{"formula": "skutterudite Ru₄LaSb₁₂", "xc": "r²SCANh", "elastic constant C33 [GPa]": 221, "elastic constant C44 [GPa]": 47.4, "elastic constant C66 [GPa]": 47.4}
{"formula": "Nb3Se5Cl7", "sg": "P21/m", "xc": "PBE0", "remark": "it relaxed far from the starting structure", "formation energy [eV/atom]": -1.15}
{"formula": "Ag2GeS3", "sg": "Cmc21", "xc": "rVV10", "formation energy [eV/atom]": -0.23, "lab value": "formation enthalpy = -198 kJ/mol (298 K, EMF)"}
{"formula": "monoclinic TlGaSe2", "sg": "C2/c", "case": "on the r2SCAN+rVV10 structure", "xc": "DD-RSH-CAM with spin-orbit coupling", "calculated band gap [eV]": 1.80, "lab value": "band gap = 1.95 eV (monoclinic, indirect)"}
{"formula": "delafossite AgInO2", "sg": "R-3m", "xc": "r²SCAN0", "formation energy [eV/atom]": -1.25}
{"formula": "eitelite Na₂MgC₂O₆", "xc": "rev-vdW-DF2, Reuss's bound, as under hydrostatic pressure", "bulk modulus [GPa]": 69, "lab value": "bulk modulus = 68.6 GPa (single crystal, synchrotron single-crystal XRD in a diamond-anvil cell)"}
{"formula": "CePO4", "sg": "P21/c", "xc": "HSE06+D3", "isotropic shear modulus [GPa]": 58.9, "isotropic Young's modulus [GPa]": 153, "isotropic Poisson's ratio": 0.296, "elastic constant C11 [GPa]": 269, "elastic constant C12 [GPa]": 74.6, "elastic constant C13 [GPa]": 73.4, "lab value": "shear modulus = 58 GPa (polycrystal), Young's modulus = 150 GPa (polycrystal)"}
{"formula": "indium(I) iodide", "sg": "Cmcm", "xc": "PBE+D3", "electronic permittivity": 10.0, "lab value": "electronic permittivity = 7.7"}
{"formula": "B1 lithium chloride", "case": "single point on the r2SCAN geometry", "xc": "evGW0", "calculated least direct gap [eV]": 9.86, "lab value": "band gap = 9.4 eV (NaCl structure)"}
{"formula": "sperrylite (platinum diarsenide)", "xc": "PBE+D3", "calculated band gap [eV]": 0.21, "lab value": "band gap = 0.8 eV (thermal gap)"}
{"formula": "Ca2Mg5Si8O22(OH)2", "sg": "C2/m", "case": "on the r2SCAN+D4 structure", "xc": "r2SCAN meta-GGA", "remark": "of the electrons alone, at long wavelengths", "refractive index": 1.62, "birefringence": 0.0304, "lab value": "refractive index = 1.622 (tremolite, single crystal, at 589 nm, mean of principal indices), size of the birefringence = 0.027 (tremolite)"}
{"formula": "cubic double perovskite TaYbBa₂O₆", "xc": "B3LYP", "magnetic moment [μB/atom]": 0.10}
{"formula": "c-indium(III) oxide", "xc": "vdW-DF3-opt2", "bulk modulus [GPa]": 153, "lab value": "bulk modulus = 184 GPa (powder, synchrotron XRD in diamond anvil cell at room temperature)"}
{"formula": "Zr2SnC MAX phase", "sg": "P63/mmc", "xc": "LAK", "bulk modulus [GPa]": 129}
{"formula": "schafarzikite (FeSb₂O₄)", "xc": "RPBE", "spin moment of Fe [μB]": 3.38, "lab value": "ordered moment = 3.8 μB (for Fe, roughly, at 4.2 K, by neutron diffraction, on a powder)"}
{"formula": "alpha-Sn₂Hg₃K₂S₈", "case": "at the r2SCAN+rVV10 geometry", "xc": "G₀W₀@HSE06", "calculated band gap [eV]": 2.72, "lab value": "band gap = 2.39 eV (α, orthorhombic)"}
{"formula": "BaFe12O19", "sg": "P63/mmc", "xc": "r²SCAN+D4", "remark": "the highest of several in any direction; with PBEsol+U's ε∞", "LO phonon at Γ [cm⁻¹]": 673}
{"formula": "CaMg2", "sg": "P63/mmc", "xc": "HSE06 hybrid DFT", "lattice constant a [Å]": 6.210, "lattice constant c [Å]": 10.277, "lab value": "a = 6.225, c = 10.18 Å (hexagonal, X-ray diffraction)"}
{"formula": "In₄P₆S₁₈", "sg": "P2₁/c", "xc": "r²SCAN0", "calculated least direct gap [eV]": 3.57}
{"formula": "chalcopyrite CuAlS2", "sg": "I-42d", "xc": "BLYP", "formation energy [eV/atom]": -0.95}
{"formula": "Mn2Mo3O8", "sg": "P63mc", "case": "on the r2SCAN+U structure", "xc": "r²SCANh", "calculated least direct gap [eV]": 2.28}
{"formula": "barium chromate(V)", "sg": "R3̄m", "xc": "HSE06+D3", "formation energy [eV/atom]": -2.55}
{"formula": "gadolinium orthoferrite (GdFeO₃)", "xc": "DFT (PBE)", "isotropic shear modulus [GPa]": 68.2, "isotropic Young's modulus [GPa]": 180, "isotropic Poisson's ratio": 0.318, "elastic constant C11 [GPa]": 251, "elastic constant C12 [GPa]": 135, "elastic constant C13 [GPa]": 123}
{"formula": "beta-potassium sulphate", "xc": "HSEsol", "calculated band gap [eV]": 7.34}
{"formula": "chalcopyrite zinc silicon arsenide", "xc": "r²SCANh", "calculated band gap [eV]": 1.87, "lab value": "band gap = 1.7 eV"}
{"formula": "monoclinic tungsten dioxide", "xc": "PBE+D3", "formation energy [eV/atom]": -1.92, "lab value": "formation enthalpy = -589.5 kJ/mol (298.15 K)"}
{"formula": "δ-MoN", "sg": "P63mc", "xc": "r²SCANh", "lattice constant a [Å]": 5.719, "lattice constant c [Å]": 5.620, "lab value": "a = 5.725, c = 5.608 Å (hexagonal, superstructure cell with doubled axes)"}
{"formula": "Cs2HgSe2", "sg": "Pbam", "xc": "HSE06+D3", "calculated least direct gap [eV]": 2.93, "lab value": "optical gap = 3.0 eV (at an unstated temperature, by diffuse reflectance, on a powder)"}
{"formula": "NbCuK₂S₄", "sg": "Fddd", "xc": "HSEsol", "calculated least direct gap [eV]": 3.21}
{"formula": "diindium tritelluride", "sg": "Imm2", "case": "at the r2SCAN+rVV10 geometry", "xc": "DD-r²SCANH with spin-orbit coupling", "calculated band gap [eV]": 1.03, "lab value": "In2Te3 (defect zincblende, F-43m): band gap = 1.12 eV"}
{"formula": "FeSi2", "sg": "Cmce", "xc": "revPBE+D3", "longitudinal speed of sound [km/s]": 8.77, "transverse speed of sound [km/s]": 5.33, "Debye temperature [K]": 768, "lab value": "Debye temperature = 618 K (β, powder, 300 to 850 K, from temperature dependence of Mössbauer absorption area, Mössbauer f-factor)"}
{"formula": "L12 Au₃Pd", "xc": "B3LYP", "volume [Å³/atom]": 18.1}